Relaxed structures from a DFT study of interstitial Ti in Sb2S3 (Pnma)

They can include metastable forms and reference structures, such as a clean host or a free molecule. Learned potentials proposed many of the starting structures, and made any amorphous part.

A periodic cell (S36Sb24Ti, charge +1, atomic moments summing to 0.7 μB), relaxed in r2SCAN+rVV10 with forces of up to 0.18 eV/Å left:
61
Lattice="0 0 -11.2231 0 -11.4668 0 -11.522 0 0" pbc="T T T"
Sb -0.038 -10.356 -11.197
Sb -3.859 -10.292 -11.069
Sb -7.824 -10.312 -11.02
S -5.804 -2.015 -10.464
Sb -9.667 -6.937 -10.353
Sb -5.819 -6.975 -10.344
Sb -1.95 -7.012 -10.34
S -9.656 -1.576 -10.284
S -1.968 -1.624 -10.251
S -1.955 -9.29 -9.342
S -9.651 -9.215 -9.323
S -5.79 -9.228 -9.343
Sb -0.007 -2.739 -9.017
Sb -7.791 -2.752 -8.89
Sb -3.857 -2.778 -8.767
S -7.697 -6.289 -8.601
S -3.869 -6.348 -8.59
S -0.028 -6.296 -8.557
S -7.71 -0.577 -7.655
S -3.911 -0.556 -7.677
S -11.499 -0.603 -7.605
Sb -3.833 -8.371 -7.09
Sb -7.729 -8.331 -7.102
Sb -0.002 -8.317 -7.07
S -5.824 -3.427 -6.846
S -9.595 -3.483 -6.695
S -1.961 -3.419 -6.744
Sb -5.807 -1.126 -5.926
Sb -1.794 -1.097 -5.885
S -1.941 -7.255 -5.813
S -9.597 -7.224 -5.809
S -5.758 -7.247 -5.812
Sb -9.582 -1.198 -5.7
Sb -0.087 -4.529 -4.85
Sb -7.782 -4.479 -4.831
Sb -3.873 -4.672 -4.743
S -7.719 -10.07 -4.512
S -0.044 -10.057 -4.459
S -3.919 -10.094 -4.438
S -3.839 -2.233 -4.265
S -0.049 -2.171 -4.069
S -7.707 -2.166 -4.04
Sb -5.822 -8.817 -3.415
Sb -9.637 -8.965 -3.207
Sb -1.966 -8.934 -3.207
S -9.669 -5.143 -3.173
S -1.979 -5.129 -3.143
S -5.751 -5.018 -3.002
Sb -4.713 -1.677 -1.996
S -9.615 -10.983 -1.671
S -1.935 -10.945 -1.669
S -5.894 -10.738 -1.611
Sb -9.63 -3.168 -1.447
Sb -2.05 -3.082 -1.275
S -0.007 -8.072 -0.918
Ti -5.698 -3.907 -0.881
S -7.74 -8.05 -0.805
S -3.842 -8.037 -0.839
S -7.869 -4.532 -0.301
S -11.441 -4.402 -0.296
S -3.598 -4.632 -0.13

A periodic cell (S36Sb24Ti, charge +1, atomic moments summing to 1.9 μB), relaxed in r2SCAN+rVV10 with forces of up to 0.16 eV/Å left:
61
Lattice="0 0 -11.2231 0 -11.4668 0 -11.522 0 0" pbc="T T T"
Sb -7.838 -10.308 -10.988
Sb -3.873 -10.276 -10.974
S -5.842 -2.071 -10.459
Sb -9.639 -6.971 -10.362
Sb -1.969 -6.978 -10.384
Sb -5.796 -6.933 -10.358
S -9.64 -1.558 -10.268
S -1.912 -1.607 -10.237
S -9.672 -9.254 -9.337
S -1.957 -9.26 -9.346
S -5.81 -9.233 -9.318
Sb -11.513 -2.715 -8.993
Sb -7.788 -2.76 -8.872
Sb -3.822 -2.818 -8.835
S -7.728 -6.299 -8.621
S -3.888 -6.312 -8.627
S -0.037 -6.265 -8.583
S -3.894 -0.572 -7.719
S -11.449 -0.592 -7.582
S -7.683 -0.569 -7.638
Sb -7.74 -8.326 -7.088
Sb -3.844 -8.345 -7.099
Sb -0.024 -8.256 -7.069
S -5.79 -3.45 -6.83
S -1.939 -3.424 -6.769
S -9.556 -3.468 -6.638
Sb -5.749 -1.13 -5.985
Sb -1.776 -1.102 -5.907
S -9.608 -7.197 -5.806
S -5.774 -7.237 -5.816
S -1.969 -7.21 -5.811
Sb -9.554 -1.174 -5.678
Sb -0.008 -4.517 -4.862
Sb -7.699 -4.468 -4.792
Sb -3.804 -4.661 -4.719
S -7.729 -10.073 -4.511
S -3.935 -10.122 -4.496
S -0.062 -10.049 -4.463
S -3.754 -2.23 -4.246
S -0.026 -2.156 -4.081
S -7.661 -2.15 -3.981
Sb -5.815 -8.866 -3.421
Sb -9.656 -8.964 -3.18
Sb -1.99 -8.986 -3.193
S -9.636 -5.109 -3.166
S -1.906 -5.108 -3.114
S -5.731 -5.019 -2.966
Sb -5.048 -1.759 -2.142
S -9.63 -10.994 -1.673
S -2.009 -10.994 -1.666
S -5.845 -10.777 -1.589
Sb -9.623 -3.131 -1.445
Sb -1.913 -3.045 -1.353
S -0.055 -8.107 -0.98
S -7.744 -8.075 -0.825
S -3.878 -8.042 -0.814
Ti -5.778 -4.076 -0.734
S -11.516 -4.349 -0.355
S -8.024 -4.561 -0.208
S -3.55 -4.539 -0.182
Sb -0.076 -10.376 0.001

A periodic cell (S36Sb24Ti, charge +2, atomic moments summing to 1.5 μB), relaxed in r2SCAN+rVV10 with forces of up to 0.12 eV/Å left:
61
Lattice="0 0 -11.2231 0 -11.4668 0 -11.522 0 0" pbc="T T T"
Sb -7.68 -10.27 -11.208
Sb -9.636 -6.912 -10.667
Sb -5.62 -6.929 -10.673
Sb -1.88 -6.839 -10.451
S -5.726 -1.398 -10.159
S -9.708 -1.47 -10.091
S -1.969 -1.371 -10.115
S -5.727 -9.16 -9.585
S -9.612 -9.146 -9.579
S -1.87 -9.078 -9.378
S -7.663 -6.395 -8.87
Sb -7.734 -2.611 -8.933
Sb -0.102 -2.581 -8.866
Sb -3.85 -2.544 -8.941
S -11.465 -6.155 -8.79
S -3.851 -6.175 -8.798
S -7.744 -0.592 -7.366
Sb -3.832 -8.184 -7.301
Sb -0.001 -8.183 -7.342
S -3.901 -0.619 -7.279
S -0.073 -0.592 -7.295
Sb -7.655 -8.378 -7.177
Ti -7.764 -5.056 -6.856
S -9.721 -3.517 -6.64
S -5.808 -3.559 -6.541
S -1.973 -3.532 -6.452
S -1.906 -7.152 -6.002
S -9.389 -6.992 -6.02
S -5.862 -7.03 -6.042
Sb -9.673 -1.209 -5.633
Sb -5.879 -1.219 -5.62
Sb -2.01 -1.215 -5.498
Sb -0.091 -4.574 -4.798
S -11.498 -9.983 -4.658
S -3.883 -9.978 -4.653
Sb -3.851 -4.617 -4.747
S -7.685 -10.006 -4.591
Sb -7.709 -4.551 -4.138
S -3.93 -2.338 -3.815
S -0.015 -2.331 -3.8
S -7.745 -2.195 -3.627
Sb -1.921 -8.926 -3.433
Sb -9.618 -8.942 -3.306
Sb -5.761 -8.922 -3.32
S -1.953 -5.218 -3.003
S -9.65 -5.225 -2.797
S -5.763 -5.22 -2.804
S -1.919 -10.931 -1.861
S -9.616 -10.956 -1.795
S -5.732 -10.939 -1.795
Sb -1.933 -3.132 -1.568
Sb -9.664 -3.055 -1.372
Sb -5.741 -3.013 -1.346
S -7.673 -8.048 -1.072
S -0.027 -8.021 -1.051
S -3.777 -8.016 -1.042
S -7.689 -4.175 -0.175
S -3.824 -4.237 -0.242
S -0.07 -4.249 -0.244
Sb -11.52 -10.309 -0.099
Sb -3.85 -10.327 -0.098

A periodic cell (S36Sb24Ti, charge +2, atomic moments summing to 1.4 μB), relaxed in r2SCAN+rVV10 with forces of up to 0.16 eV/Å left:
61
Lattice="0 0 -11.2231 0 -11.4668 0 -11.522 0 0" pbc="T T T"
Sb -9.409 -6.968 -10.701
Sb -1.929 -6.973 -10.727
Sb -5.695 -6.892 -10.478
S -2.068 -1.508 -10.152
S -9.57 -1.442 -10.214
S -5.846 -1.425 -10.162
S -9.546 -9.193 -9.608
S -1.885 -9.181 -9.6
S -5.65 -9.147 -9.441
Sb -7.721 -2.604 -8.976
Sb -0.094 -2.636 -8.99
S -11.445 -6.402 -8.9
Sb -3.974 -2.611 -8.899
S -7.655 -6.263 -8.817
S -3.757 -6.199 -8.831
Sb -3.793 -8.218 -7.38
S -3.957 -0.603 -7.355
S -0.113 -0.623 -7.417
Sb -7.631 -8.286 -7.297
S -7.789 -0.655 -7.338
Sb -11.433 -8.391 -7.239
Ti -0.225 -5.024 -6.963
S -2.11 -3.512 -6.663
S -9.722 -3.605 -6.622
S -5.835 -3.57 -6.5
S -1.659 -7.001 -6.079
S -9.586 -7.159 -6.032
S -5.712 -7.208 -6.031
Sb -9.774 -1.274 -5.673
Sb -2.065 -1.189 -5.684
Sb -5.931 -1.251 -5.55
Sb -7.744 -4.655 -4.814
Sb -3.96 -4.608 -4.827
S -7.677 -10.053 -4.674
S -3.786 -10.022 -4.683
S -11.494 -10.044 -4.634
Sb -0.069 -4.576 -4.218
S -7.809 -2.37 -3.889
S -3.907 -2.358 -3.836
S -0.092 -2.224 -3.688
Sb -5.733 -8.971 -3.464
Sb -9.572 -8.956 -3.38
Sb -1.897 -8.987 -3.321
S -5.841 -5.239 -3.064
S -9.645 -5.25 -2.886
S -1.985 -5.265 -2.846
S -5.719 -10.963 -1.868
S -9.539 -10.977 -1.833
S -1.897 -10.995 -1.825
Sb -5.809 -3.171 -1.592
Sb -2.007 -3.093 -1.431
Sb -9.609 -3.049 -1.384
S -11.483 -8.087 -1.12
S -7.586 -8.054 -1.074
S -3.81 -8.062 -1.077
S -7.705 -4.299 -0.288
S -3.939 -4.288 -0.299
S -0.029 -4.214 -0.23
Sb -7.642 -10.368 -0.132
Sb -3.799 -10.345 -0.083
Sb -11.461 -10.314 -0.044

A periodic cell (S36Sb24Ti, charge +1, atomic moments summing to 0.8 μB), relaxed in r2SCAN+rVV10 with forces of up to 0.15 eV/Å left:
61
Lattice="0 0 -11.2231 0 -11.4668 0 -11.522 0 0" pbc="T T T"
Sb -5.655 -7.086 -10.475
Sb -2.06 -7.098 -10.49
Sb -9.603 -6.85 -10.42
S -9.608 -1.365 -10.129
S -5.66 -1.215 -10.114
S -2.03 -1.225 -10.124
Ti -3.86 -10.546 -9.853
S -9.613 -9.217 -9.609
S -5.863 -9.219 -9.205
S -1.834 -9.224 -9.198
S -11.478 -6.23 -8.761
Sb -3.841 -2.481 -8.83
Sb -11.508 -2.398 -8.784
Sb -7.698 -2.396 -8.769
S -7.719 -6.237 -8.748
S -3.852 -6.228 -8.707
S -3.841 -0.407 -7.426
S -7.662 -0.364 -7.335
S -0.001 -0.365 -7.339
Sb -7.716 -8.161 -7.108
Sb -3.814 -8.193 -7.117
Sb -11.475 -8.143 -7.12
S -9.583 -3.252 -6.753
S -5.758 -3.33 -6.644
S -1.897 -3.329 -6.643
S -5.782 -7.104 -5.88
S -1.87 -7.077 -5.883
S -9.583 -6.991 -5.808
Sb -5.777 -1.093 -5.552
Sb -1.867 -1.089 -5.557
Sb -9.585 -1.033 -5.619
Sb -3.822 -4.514 -4.951
Sb -11.483 -4.51 -4.845
Sb -7.666 -4.513 -4.842
S -3.877 -9.971 -4.641
S -11.516 -9.841 -4.563
S -7.731 -9.818 -4.565
S -3.822 -2.283 -3.923
S -11.513 -2.205 -3.93
S -7.662 -2.212 -3.914
Sb -5.743 -8.878 -3.298
Sb -1.982 -8.924 -3.267
Sb -9.63 -8.725 -3.28
S -5.751 -5.195 -3.18
S -1.883 -5.174 -3.177
S -9.581 -5.071 -3.091
S -5.993 -11.099 -2.133
S -1.715 -11.136 -2.125
S -9.611 -10.878 -1.808
Sb -5.697 -3.21 -1.609
Sb -1.915 -3.217 -1.578
Sb -9.573 -3.101 -1.443
S -7.597 -8.049 -1.056
S -0.106 -8.048 -1.049
Sb -3.858 -0.455 -1.029
S -3.847 -8.657 -0.457
S -3.812 -4.348 -0.336
S -11.494 -4.249 -0.27
S -7.634 -4.225 -0.284
Sb -11.473 -10.285 -0.067
Sb -7.722 -10.298 -0.107

A periodic cell (S36Sb24Ti), relaxed in r2SCAN+rVV10:
61
Lattice="0 0 -11.2231 0 -11.4668 0 -11.522 0 0" pbc="T T T"
Sb -5.798 -6.916 -10.476
Sb -1.96 -6.976 -10.449
Sb -9.586 -6.651 -10.426
S -5.821 -1.416 -10.082
S -1.979 -1.426 -10.118
S -9.526 -9.105 -9.993
S -9.701 -1.407 -9.986
S -5.769 -9.278 -9.703
S -1.913 -9.276 -9.63
Sb -0.108 -2.663 -8.907
S -7.709 -6.328 -8.771
S -3.887 -6.308 -8.793
Sb -7.731 -2.556 -8.808
Sb -3.902 -2.525 -8.848
S -11.426 -6.409 -8.637
Sb -10.298 -9.786 -7.761
S -3.873 -0.543 -7.292
S -0.244 -0.794 -7.196
S -7.652 -0.569 -7.25
Sb -3.83 -8.25 -6.991
Sb -7.858 -8.41 -6.919
Ti -11.316 -7.605 -6.527
S -9.625 -3.435 -6.48
S -5.751 -3.449 -6.472
S -2.034 -3.527 -6.394
S -1.971 -6.947 -5.948
S -5.524 -6.991 -5.767
S -9.301 -6.826 -5.693
Sb -9.655 -1.183 -5.494
Sb -5.778 -1.159 -5.536
Sb -2.06 -1.239 -5.462
S -11.488 -9.51 -4.911
S -7.706 -9.875 -4.66
S -3.835 -9.91 -4.678
Sb -3.939 -4.619 -4.722
Sb -7.728 -4.466 -4.703
Sb -0.084 -4.526 -4.692
S -7.739 -2.164 -3.759
S -3.924 -2.324 -3.655
S -0.036 -2.248 -3.743
Sb -5.717 -8.726 -3.459
Sb -1.943 -8.754 -3.298
Sb -9.564 -8.731 -3.197
S -9.634 -5.114 -2.962
S -5.866 -5.191 -2.917
S -1.899 -5.224 -2.949
S -9.637 -10.939 -2.067
S -5.675 -10.906 -2.013
S -1.897 -10.921 -2.043
Sb -5.761 -3.131 -1.5
Sb -1.972 -3.147 -1.518
Sb -9.617 -3.097 -1.446
S -0.046 -8.027 -1.263
S -7.669 -8.047 -1.211
S -3.772 -7.998 -1.119
Sb -7.483 -10.351 -0.315
Sb -11.518 -10.317 -0.327
S -7.711 -4.192 -0.184
S -3.853 -4.249 -0.231
S -0.003 -4.215 -0.218
Sb -3.788 -10.275 -0.106

A periodic cell (S36Sb24Ti, atomic moments summing to 1.3 μB), relaxed in r2SCAN+rVV10:
61
Lattice="0 0 -11.2231 0 -11.4668 0 -11.522 0 0" pbc="T T T"
Sb -5.815 -6.93 -10.483
Sb -1.972 -6.971 -10.408
Sb -9.627 -6.771 -10.285
S -1.958 -1.426 -10.167
S -9.643 -1.412 -10.093
S -5.794 -1.448 -10.116
S -9.588 -9.214 -9.794
S -5.788 -9.281 -9.667
S -1.92 -9.282 -9.588
Sb -0.055 -2.615 -8.991
Sb -7.703 -2.577 -8.859
S -3.898 -6.301 -8.772
Sb -3.864 -2.528 -8.842
S -7.679 -6.384 -8.72
S -0.002 -6.363 -8.583
Sb -10.248 -9.693 -7.451
S -0.112 -0.66 -7.326
S -7.667 -0.575 -7.33
S -3.846 -0.51 -7.334
Sb -3.877 -8.245 -6.993
Sb -7.566 -8.463 -6.885
S -5.742 -3.419 -6.562
S -9.615 -3.447 -6.528
S -1.961 -3.434 -6.488
Ti -11.489 -7.505 -6.419
S -5.652 -6.994 -5.809
S -9.293 -6.947 -5.801
S -2.178 -6.913 -5.811
Sb -5.78 -1.135 -5.606
Sb -9.601 -1.188 -5.524
Sb -2.01 -1.173 -5.495
S -0.074 -9.465 -4.818
Sb -7.711 -4.517 -4.804
Sb -3.874 -4.541 -4.781
Sb -0.02 -4.543 -4.773
S -7.687 -9.886 -4.621
S -3.876 -9.917 -4.626
S -7.707 -2.205 -3.83
S -3.865 -2.239 -3.764
S -0.007 -2.238 -3.793
Sb -5.76 -8.795 -3.337
Sb -2.026 -8.754 -3.219
Sb -9.62 -8.697 -3.207
S -5.804 -5.172 -3
S -1.892 -5.184 -3.025
S -9.616 -5.137 -3.048
S -9.65 -10.916 -2.049
S -1.933 -10.932 -1.988
S -5.728 -10.928 -1.949
Sb -1.935 -3.14 -1.553
Sb -5.751 -3.167 -1.508
Sb -9.591 -3.121 -1.513
S -0.038 -8.035 -1.194
S -7.718 -8.063 -1.122
S -3.816 -8.018 -1.058
Sb -7.556 -10.377 -0.261
Sb -0.033 -10.34 -0.302
S -7.686 -4.253 -0.251
S -3.818 -4.262 -0.27
S -11.502 -4.228 -0.268
Sb -3.806 -10.273 -0.006

A periodic cell (S72Sb48Ti), relaxed in r2SCAN+rVV10:
121
Lattice="0 11.4668 -11.2231 0 -11.4668 -11.2231 -11.522 0 -11.2231" pbc="T T T"
S -11.503 -0.593 -29.983
Sb -11.512 3.145 -29.689
Sb -9.557 -1.167 -28.189
Sb -11.492 -4.581 -27.368
S -11.513 1.393 -27.018
S -7.695 1.431 -27.019
S -11.515 -2.267 -26.48
S -7.621 -2.189 -26.489
Sb -9.627 2.524 -25.759
S -9.556 -5.163 -25.677
S -9.658 6.283 -25.655
Sb -4.581 -1.72 -24.666
S -9.589 0.535 -24.197
S -5.946 0.824 -24.103
Sb -9.55 -3.159 -24.038
S -11.512 -8.019 -23.473
Ti -5.569 -3.866 -23.374
S -11.518 3.41 -23.413
S -7.788 3.543 -23.329
S -11.497 -4.326 -22.912
S -7.612 7.114 -22.862
S -7.784 -4.458 -22.835
S -11.238 7.042 -22.636
Sb -11.512 -10.31 -22.528
Sb -7.789 1.251 -22.374
Sb -3.875 1.256 -22.429
Sb -9.62 -6.955 -21.711
S -5.697 -1.953 -21.737
Sb -5.84 4.61 -21.658
Sb -9.692 4.578 -21.641
S -9.633 10.02 -21.558
S -1.942 -1.564 -21.512
S -9.561 -1.541 -21.54
S -9.592 -9.214 -20.711
S -5.766 2.338 -20.672
S -1.935 2.301 -20.729
S -9.678 2.296 -20.595
Sb -11.449 8.787 -20.379
Sb -7.735 -2.659 -20.186
Sb -7.638 8.855 -20.201
Sb -3.785 -2.702 -20.03
S -3.88 -6.385 -19.896
S -11.519 -6.282 -19.945
S -7.663 -6.313 -19.947
S -7.684 5.237 -19.888
S -3.828 5.229 -19.928
S -7.601 -0.577 -18.816
S -11.427 -0.529 -18.829
S -3.846 -0.546 -18.799
S -7.738 10.971 -18.825
Sb -3.838 3.182 -18.454
Sb -7.713 -8.342 -18.446
Sb -7.699 3.167 -18.429
S -5.817 8.078 -18.183
S -9.573 -3.465 -17.989
S -5.727 -3.469 -17.991
S -1.921 -3.466 -17.965
S -9.546 7.99 -17.904
S -9.606 -7.228 -17.177
S -5.785 -7.246 -17.165
S -1.891 4.218 -17.161
Sb -5.761 10.333 -17.183
S -1.985 -7.271 -17.119
S -9.608 4.248 -17.147
S -5.756 4.229 -17.146
Sb -9.562 -1.219 -16.956
Sb -5.731 -1.206 -16.988
Sb -1.821 -1.177 -17.024
Sb -3.827 -4.573 -16.173
Sb -7.696 7.013 -16.176
Sb -7.738 -4.606 -16.115
Sb -3.863 6.576 -15.999
S -7.683 1.392 -15.823
S -3.831 1.386 -15.801
S -3.917 -10.057 -15.7
S -3.801 9.048 -15.666
S -7.671 -2.286 -15.263
S -3.837 -2.301 -15.224
Sb -5.823 -8.783 -14.629
Sb -9.608 2.52 -14.574
Sb -5.761 2.501 -14.569
Sb -1.924 2.502 -14.554
Sb -1.936 -8.905 -14.533
S -5.777 -5.212 -14.43
S -1.892 -5.212 -14.433
S -1.959 6.307 -14.396
S -5.66 6.371 -14.248
S -1.913 -10.902 -12.985
S -9.613 0.501 -13.046
S -5.772 0.474 -13.036
S -1.896 0.489 -13.01
Sb -5.733 -3.198 -12.888
Sb -1.906 -3.188 -12.883
Sb -9.584 -3.208 -12.712
Sb -2.144 8.378 -12.582
S -3.842 -7.971 -12.215
S -7.676 3.401 -12.237
S -3.839 3.365 -12.214
S -3.816 -4.338 -11.675
Sb -7.692 1.116 -11.289
Sb -3.859 1.086 -11.274
S -3.569 6.825 -11.304
Sb -0.026 1.128 -11.233
Sb -1.958 -6.894 -10.483
Sb -5.783 4.442 -10.45
Sb -1.941 4.429 -10.388
S -5.77 -1.535 -10.307
S -1.877 -1.543 -10.329
S -5.776 2.179 -9.499
S -1.94 2.15 -9.426
Sb -3.827 -2.609 -9.001
Sb -0.012 -2.643 -9.015
S -0.1 5.2 -8.618
S -3.818 -0.494 -7.651
Sb -3.86 3.072 -7.16
Sb -0.018 3.14 -7.191
S -1.872 -3.404 -6.866
Sb -1.783 -1.118 -5.934
Sb -0.057 -4.525 -4.943
S -0.024 1.411 -4.569
S -0.004 -2.212 -4.084

A periodic cell (S36Sb24Ti, charge -4), relaxed in r2SCAN+rVV10:
61
Lattice="0 0 -11.2231 0 -11.4668 0 -11.522 0 0" pbc="T T T"
Sb -7.78 -10.267 -11.193
Sb -3.853 -10.225 -11.121
S -5.795 -1.413 -10.354
S -9.604 -1.3 -10.371
Sb -9.624 -6.872 -10.326
Sb -5.728 -6.723 -10.309
Sb -1.993 -6.793 -10.236
S -1.865 -1.396 -10.211
S -9.642 -9.199 -9.518
S -1.926 -9.158 -9.499
S -5.843 -9.076 -9.524
Sb -7.142 -3.555 -9.264
Sb -0.592 -3.444 -9.261
Sb -3.864 -2.528 -9.238
S -7.739 -6.191 -8.735
S -0.003 -6.338 -8.596
S -3.868 -6.247 -8.644
Ti -9.616 -2.184 -8.066
S -11.368 -0.488 -7.499
S -7.715 -0.542 -7.542
S -3.88 -0.531 -7.502
S -9.532 -4.081 -6.821
Sb -7.143 -9.013 -6.71
Sb -4.215 -8.807 -6.674
Sb -0.05 -8.368 -6.709
S -1.956 -3.465 -6.607
S -5.68 -3.452 -6.523
S -5.786 -7.067 -5.859
Sb -5.774 -1.085 -5.864
S -1.901 -7.14 -5.714
Sb -1.677 -1.209 -5.726
Sb -9.558 -0.843 -5.659
S -9.769 -7.193 -5.629
Sb -11.336 -4.707 -4.88
Sb -7.675 -4.504 -4.765
Sb -3.787 -4.498 -4.841
S -3.939 -9.993 -4.436
S -0.116 -9.957 -4.4
S -7.642 -9.919 -4.366
S -11.438 -2.227 -4.069
S -7.702 -2.183 -3.979
S -3.73 -2.23 -3.802
Sb -9.715 -8.665 -3.178
Sb -1.96 -8.742 -3.171
S -9.579 -5.018 -3.052
Sb -5.803 -8.725 -2.984
S -5.718 -5.073 -3.018
S -1.844 -5.14 -3.043
S -9.628 -10.851 -1.808
S -2.019 -10.885 -1.762
Sb -1.853 -2.999 -1.807
S -5.752 -10.852 -1.733
Sb -5.685 -2.916 -1.676
Sb -9.588 -2.628 -1.252
S -7.721 -7.986 -1.067
S -0.06 -8.006 -1.111
S -3.862 -7.974 -0.957
S -11.4 -4.199 -0.351
S -7.686 -4.166 -0.421
S -3.76 -4.056 -0.444
Sb -0.038 -10.263 -0.009

A periodic cell (S72Sb48Ti, charge -4), relaxed in r2SCAN+rVV10:
121
Lattice="0 11.4668 -11.2231 0 -11.4668 -11.2231 -11.522 0 -11.2231" pbc="T T T"
S -11.403 -0.517 -29.928
Sb -11.476 3.18 -29.423
Sb -9.572 -0.863 -28.124
S -7.599 1.528 -26.852
S -11.438 -2.291 -26.419
S -7.731 -2.322 -26.404
Sb -9.718 2.716 -25.707
S -9.56 -5.245 -25.573
S -9.585 0.551 -24.276
S -5.71 0.558 -24.215
Sb -9.569 -3.201 -24.133
Sb -5.798 -3.153 -24.148
S -11.52 -8.035 -23.504
S -7.646 3.431 -23.508
S -11.465 -4.281 -22.773
S -7.668 -4.25 -22.814
S -11.44 7.241 -22.824
S -7.732 7.28 -22.823
Sb -11.423 -10.329 -22.457
Sb -7.763 1.163 -22.514
Sb -3.747 1.183 -22.469
Sb -9.7 4.513 -21.651
Sb -9.441 -6.882 -21.565
Sb -5.721 4.615 -21.591
S -9.599 10.174 -21.606
S -5.778 -1.409 -21.463
S -9.559 -1.43 -21.397
S -1.876 -1.413 -21.445
S -9.548 -9.241 -20.787
S -9.607 2.22 -20.772
S -5.721 2.312 -20.708
S -1.877 2.298 -20.723
Sb -7.072 8.041 -20.52
Sb -3.768 -2.569 -20.336
Sb -7.623 -2.56 -20.21
Sb -11.488 -2.541 -20.149
S -11.419 -6.298 -19.913
S -7.637 -6.296 -19.897
S -3.902 -6.3 -19.907
S -7.706 5.078 -19.931
S -3.809 5.233 -19.937
Ti -9.591 9.27 -19.323
S -3.729 -0.558 -18.689
S -7.761 11.001 -18.724
S -7.612 -0.556 -18.632
S -11.463 -0.534 -18.608
Sb -3.82 3.173 -18.462
Sb -7.632 3.038 -18.364
S -9.588 7.378 -18.107
Sb -7.205 -8.873 -17.924
S -9.538 -3.452 -17.813
S -5.667 -3.452 -17.85
S -5.723 8.041 -17.79
S -1.931 -3.483 -17.746
S -5.759 4.259 -17.198
S -1.968 4.335 -17.175
S -9.521 4.163 -17.127
Sb -5.842 10.383 -17.054
S -5.731 -7.067 -17.006
S -1.692 -7.119 -16.958
Sb -5.644 -1.164 -16.955
Sb -1.71 -1.145 -16.962
S -9.819 -7.099 -16.91
Sb -9.505 -1.185 -16.82
Sb -7.677 6.893 -16.16
Sb -11.357 -4.619 -16.059
Sb -0.03 -4.626 -16.125
Sb -3.827 -4.545 -16.09
Sb -3.778 6.923 -16.096
Sb -7.705 -4.554 -15.991
S -11.521 1.439 -15.787
S -7.665 1.45 -15.772
S -3.813 1.452 -15.818
S -3.874 -10.019 -15.696
S -0.058 1.51 -15.731
S -11.512 -2.228 -15.165
S -7.591 -2.227 -15.14
S -3.831 -2.306 -15.016
S -3.769 9.163 -15.033
Sb -1.825 -8.84 -14.503
Sb -5.722 2.519 -14.463
Sb -9.511 2.624 -14.45
Sb -2.004 2.605 -14.482
S -5.711 6.252 -14.351
S -1.889 -5.192 -14.296
S -9.575 -5.049 -14.291
S -1.867 6.272 -14.313
Sb -5.743 -8.768 -14.238
S -5.767 -5.169 -14.25
S -1.929 -10.943 -13.051
S -9.63 0.543 -13.063
S -5.725 0.472 -13.057
Sb -5.624 -3.046 -12.957
S -1.935 0.54 -13.046
Sb -1.989 8.401 -13.017
Sb -1.798 -3.138 -12.853
Sb -9.599 -2.662 -12.454
S -7.704 3.401 -12.388
S -3.855 3.421 -12.289
S -0.001 3.444 -12.289
S -3.792 -8.011 -12.223
S -3.761 -4.164 -11.592
S -3.841 7.303 -11.642
Sb -7.671 1.17 -11.256
Sb -0.097 1.186 -11.281
Sb -3.875 1.205 -11.214
Sb -1.75 -6.924 -10.481
Sb -2.071 4.615 -10.337
Sb -5.763 4.693 -10.316
S -5.75 -1.43 -10.181
S -1.824 -1.401 -10.189
S -5.799 2.293 -9.625
S -1.954 2.256 -9.558
Sb -0.568 8.034 -9.308
Sb -3.829 -2.543 -9.057
S -0.034 5.077 -8.697
S -3.885 -0.519 -7.444
Sb -0.035 3.061 -6.905
S -1.926 -3.421 -6.663
Sb -4.277 2.591 -6.715
Sb -1.803 -1.198 -5.636

A periodic cell (S36Sb24Ti, charge -2), relaxed in r2SCAN+rVV10 with forces of up to 0.14 eV/Å left:
61
Lattice="0 0 -11.2231 0 -11.4668 0 -11.522 0 0" pbc="T T T"
Sb -5.789 -6.884 -10.522
Sb -1.96 -6.985 -10.428
Sb -9.607 -6.696 -10.363
S -5.827 -1.41 -10.13
S -1.968 -1.435 -10.121
S -9.675 -1.42 -9.997
S -9.554 -9.147 -9.897
S -5.817 -9.262 -9.765
S -1.942 -9.28 -9.588
Sb -0.107 -2.665 -8.88
S -7.667 -6.352 -8.752
S -3.958 -6.335 -8.795
Sb -7.723 -2.571 -8.829
Sb -3.892 -2.51 -8.844
S -11.478 -6.396 -8.608
Sb -10.039 -9.698 -7.567
S -0.206 -0.753 -7.253
S -7.606 -0.592 -7.28
S -3.867 -0.527 -7.311
Sb -7.53 -8.383 -6.895
Sb -4.051 -8.295 -6.946
S -9.61 -3.451 -6.553
Ti -11.408 -7.585 -6.467
S -5.72 -3.452 -6.471
S -2.029 -3.53 -6.483
S -2.052 -6.965 -5.82
S -9.309 -6.887 -5.737
S -5.5 -6.852 -5.604
Sb -5.758 -1.145 -5.588
Sb -9.69 -1.216 -5.501
Sb -1.966 -1.292 -5.449
S -0.046 -9.552 -4.926
Sb -0.081 -4.746 -4.767
Sb -7.766 -4.492 -4.757
S -3.871 -9.904 -4.66
Sb -3.931 -4.622 -4.73
S -7.67 -9.85 -4.634
S -7.754 -2.176 -3.794
S -0.02 -2.186 -3.755
S -3.868 -2.295 -3.633
Sb -1.959 -8.726 -3.371
Sb -9.604 -8.68 -3.271
Sb -5.739 -8.735 -3.344
S -1.864 -5.259 -2.953
S -9.643 -5.153 -3.008
S -5.856 -5.152 -2.942
S -9.683 -10.894 -2.084
S -5.698 -10.918 -1.99
S -1.93 -10.888 -2.022
Sb -1.925 -3.13 -1.611
Sb -9.632 -3.108 -1.498
Sb -5.75 -3.1 -1.511
S -7.736 -8.046 -1.24
S -0.055 -8 -1.172
S -3.785 -7.99 -1.078
Sb -7.538 -10.341 -0.302
Sb -0.026 -10.32 -0.331
S -3.828 -4.215 -0.279
S -11.5 -4.222 -0.245
S -7.71 -4.2 -0.238
Sb -3.797 -10.277 -0.079
